| crystal | space group | case | theory | cell volume per atom [Å3/atom] | measured |
|---|---|---|---|---|---|
| YAu₂Al | Fm-3m, no. 225 | - | r²SCAN | 19.6 | - |
| W₃Ta₂C₅ | P-6m2, no. 187 | - | PBEsol | 10.7 | - |
| TiPd | P4/nmm | - | optB88-vdW | 15.8 | TiPd (Pm-3m): volume 16.08 Å³/atom (diffraction) |
| gallium mononitride (GaN) | P4₂/mnm, no. 136 | - | MACE-MPA-0 (machine-learned potential) | 12.1 | GaN (P63mc): volume 11.52 Å³/atom (diffraction) |
| CrPt₂Pd | P4/mmm, no. 123 | - | PBEsol | 14.3 | - |
| KCu₂VO₄ | I-42m, no. 121 | - | SOGGA11 | 13.8 | - |
| La₂AgIn₃ | P3m1, no. 156 | pressure: 6 GPa | AM05 | 24.5 | - |
| Ti₄C₃ | C2/m, no. 12 | - | GFN1-xTB (tight binding) | 11.2 | - |
| Gd₃CsNa₂S₆ | C2/m, no. 12 | - | HSE06 | 26.5 | - |
| zincblende beryllium monoxide | - | under biaxial strain of -1% in the (110) plane | Tersoff (force field) | 7.3 | unstrained BeO (P63mc): volume 6.90 Å³/atom (diffraction) |
| SnGeSi | P-3m1, no. 164 | - | HSE06 | 25.6 | - |
| ordered Zr₀.₇₅Hf₀.₂₅Zn | P4/mmm, no. 123 | - | PBEsol | 17.7 | - |
| La2ZnSn | Pmm2 | - | r²SCAN+rVV10 | 28.4 | - |
| Cu₅AgO₂ | Cm, no. 8 | - | PBEsol | 11.6 | - |
| La4CuIn3 | Pmm2 | - | r²SCAN | 31.1 | - |
| zincblende zinc telluride | - | pressure: 4 GPa | r²SCAN | 26.7 | ZnTe (F-43m) at ambient pressure: volume 28.08 Å³/atom (diffraction) |